First-principles data

According to r2SCAN, the (010) surface of HgZn2Se3 (Cc) has an ionization potential of 5.81 eV.
According to perturbation theory (r²SCAN), orthorhombic CdBeSe$_{2}$ (Pna2$_{1}$, #33) has a high-frequency dielectric constant ε$_{∞}$ used in the AMSET calculation of 6.1.
According to r²SCAN+U, LiNbO3-type nickel titanate (remark: without scattering by spins) has a κ$_{L}$ along a at room temperature (BTE, r2SCAN+U) of 13.29 W/m-K, a r2SCAN+U phonon thermal conductivity in the b direction at room temperature from the Boltzmann transport equation of 13.29 W/m-K, a κ$_{ph}$ ∥ c (300 K, BTE, r2SCAN with Hubbard U) of 13.39 W/m-K, a maximum directional κ$_{L}$ at room temperature from the r2SCAN+U phonon Boltzmann transport equation of 13.39 W/m-K and a directionally averaged isotopically pure lattice thermal conductivity κ$_{lat}$ at room temperature from the Boltzmann transport equation with r²SCAN+U of 13.49 W/m-K.
At the r²SCAN+U+rVV10 level, inverse trirutile Cr2WO6 (P42/mnm) shows a highest Γ-point phonon frequency without LO–TO splitting of 867 cm⁻¹, a fraction of the total IR intensity in the strongest line of 34 %, a maximum IR mode intensity of 3976 km/mol per formula unit, a volume-normalised total infrared band strength of 126.60 km/mol per Å³ and a strongest IR peak wavenumber of 617 cm⁻¹.
According to r²SCAN+rVV10, PrLuO$_{3}$ perovskite has a modulus of rigidity of 77 GPa and a tensile modulus of 200 GPa.
At the r²SCAN+U level, tetragonal Sr$_{2}$NiTeO$_{6}$ (I4/m, #87) shows an enthalpy of formation of -2.23 eV per atom.
According to r2SCAN, tetragonal La$_{2}$Ni$_{5}$C$_{3}$ (P4/mbm, #127) has a bulk modulus B$_{0}$ of 151 GPa.
At the DD-RSH-CAM with spin-orbit coupling level, Y3AlO6 (Cmc21) shows a theoretical E$_{gap}$ of 7.51 eV.
Experiment gives NbRu (P4/mmm) a volume of 15.88 Å³/atom (diffraction). At the r2SCAN level, β′-NbRu shows a V/N of 15.8 Å³ per atom.
According to r2SCAN, the (10-11) rhombohedral Zn$_{3}$In$_{2}$Se$_{6}$ surface (R3, #146) (remark: may be polar) has a surface energy per unit area of 0.50 J/m².
At the HSE06 level, scandium aluminate perovskite (temperature: 300) shows a lattice contribution to the thermal conductivity at room temperature, maximum over all directions (Boltzmann transport, HSE06) of 11.67 W/m-K, an isotopically pure mean κ$_{L}$ at room temperature (HSE06, BTE) of 10.90 W/m-K, a fraction of the scattering of heat-carrying phonons arising from four-phonon (4ph) processes in an HSE06 Boltzmann transport calculation at room temperature of 8.0 %, a HSE06 BTE mean free path Λ$_{50}$ at 50% thermal conductivity accumulation at room temperature of 38.3 nm, a lattice thermal conductivity κ$_{a}$ at room temperature (Boltzmann transport, HSE06 hybrid functional) of 10.83 W/m-K and a lattice thermal conductivity along the b axis at room temperature from the Boltzmann transport equation with HSE06 of 10.09 W/m-K.
According to r2SCAN, monoclinic Zr$_{8}$C$_{3}$N$_{4}$ (C2/m, #12) has a bulk modulus B$_{0}$ of 227 GPa.